PBEsol gives WMoN2 (space group Imm2) a ΔE_f of -0.42 eV per atom.
PET-MAD-S 1.6 (machine-learned potential) gives a free-standing 2D crystal of Bi₄GeSnTe₈ (space group #12) (1-layer) (remark: doubtful: it includes the strain energy of another functional's geometry) a ΔE_f of -0.23 eV per atom.
PBEsol predicts that Ag₁₂AlSb₂Si (space group #42) has a ΔE_f of 0.02 eV per atom.
PBE predicts that MoNi₄V (space group #12) has a ΔE_f of -0.17 eV per atom.
PBE predicts that GePb₃Si₈ (space group #8) (remark: doubtful: it includes the strain energy of another functional's geometry) has a ΔE_f of 0.31 eV per atom.
rSCAN gives NaLiTaNbO6 (space group R3) (remark: doubtful: it includes the strain energy of another functional's geometry) a ΔE_f of -2.84 eV per atom.
PBEsol+D3(BJ) predicts that wurtzite GaN (remark: doubtful: it includes the strain energy of another functional's geometry) has a ΔE_f of -0.59 eV per atom. Experiment gives it a formation enthalpy of -130 kJ/mol (a quantity whose measured values have been debated).
PBEsol predicts that AsAu₆PS₆ (space group #146) has a ΔE_f of -0.05 eV per atom.